Computed values

1. AlInP₂ (010) (Cm), d_slab = 10.0 Å: PBE+D3(BJ) theoretical E_gap 1.64 eV; vs experimental value: Al0.5In0.5P (alloy, F-43m): smallest direct gap = 2.69 eV (film, 5 K)
2. K₅Cl₄Br (112̄0) (R3̄m), d_slab = 9.1 Å: GGA-PBEsol theoretical E_gap 4.00 eV
3. Zr₃HfO₈ (P1): PBE0@PBE theoretical E_gap 6.37 eV
4. ZnHgMg₂Se₄ (010) (Cm), d_slab = 10.5 Å: GGA-PBEsol theoretical E_gap 1.66 eV